Computed values

Compound; Space group; Functional; Remark; Result; experiment
TiAg2Zn; I4/mmm; DFT-r2SCAN; -; "resistivity times mean free path, ρλ (in the basal plane) 15.14 10⁻¹⁶ Ω m²; resistivity times mean free path, ρλ (along c) 14.93 10⁻¹⁶ Ω m²"; -
ordered CdS0.4Se0.4Te0.2; R3m; r²SCAN+D3(BJ); -; mean electron effective mass 0.11 m_e; -
LiSr2CuSb2; P-6m2; PET-MAD-S 1.6 (machine-learned potential); -; "shear modulus (Hill average) 31.20 GPa; Young's modulus (Hill average) 74.56 GPa; elastic constant C11 95.38 GPa; elastic constant C12 20.56 GPa; elastic constant C13 21.68 GPa; elastic constant C33 57.38 GPa"; -
HfCuZn6; P4/mmm; HISS; without LO-TO splitting; highest zone-center phonon frequency 204 cm-1; -
B3As2Sb; Imm2; vdW-DF3-opt1; doubtful: it includes the strain energy of another functional's geometry; formation energy 0.10 eV/atom; -
LiZn2ScO4; I-42m; r²SCAN+D3(BJ); -; theoretical band gap 3.17 eV; -
BaPb2N2; P-3m1; DFT-HSE06; -; theoretical band gap 1.02 eV; -
ordered HfS0.5Se1.5; P-1; CAM-B3LYP; -; theoretical smallest direct gap 3.706 eV; HfS0.5Se1.5 (alloy, P-3m1): band gap 1.35 eV (300 K, optical absorption edge)